| formula | symmetry | method | shear modulus of elasticity [GPa] | elastic modulus (E) [GPa] | observed |
|---|---|---|---|---|---|
| MnCrB2 | Amm2, No. 38 | r²SCAN | 214 | 504 | - |
| GeSi3 | P-4m2 | r²SCAN | 66 | 160 | - |
| Hf3SiO8 | P-43m, No. 215 | r²SCAN | 99 | 263 | - |
| FeNbGe | P-62m, No. 189 | r²SCAN | 86 | 221 | - |
| InAu | P6_3/mmc, No. 194 | r²SCAN | 11 | 32 | - |
| magnesium metavanadate (MgV2O6) | P-1, No. 2 | r²SCAN | 53 | 134 | - |
| NdNiSiN | P4/nmm | PBEsol | 78 | 201 | - |
| AlFeSi | Cmce, No. 64 | r²SCAN | 82 | 197 | - |
| RhSc2B6 | Pbam, No. 55 | r²SCAN | 182 | 429 | - |
| CoTlTe2 | P-3m1, No. 164 | r²SCAN+rVV10 | 26 | 68 | - |
| Cu3SbTe4 | I-42m, No. 121 | r²SCAN | 21 | 56 | - |
| C40 tantalum disilicide | P6_422, No. 181 | r²SCAN | 157 | 373 | shear modulus 151 GPa (295 K, resonant ultrasound spectroscopy), Young's modulus 359 GPa (295 K, resonant ultrasound spectroscopy) |
| Au2Sc7Te2 | Imm2, No. 44 | r²SCAN | 40 | 102 | - |
| Zn3NiTi | Pm-3m, No. 221 | r²SCAN | 68 | 175 | - |
| Sr5As2P6 | C2/m, No. 12 | r²SCAN+rVV10 | 34 | 83 | - |
| HgMgNd | P-62m, No. 189 | r²SCAN | 26 | 67 | - |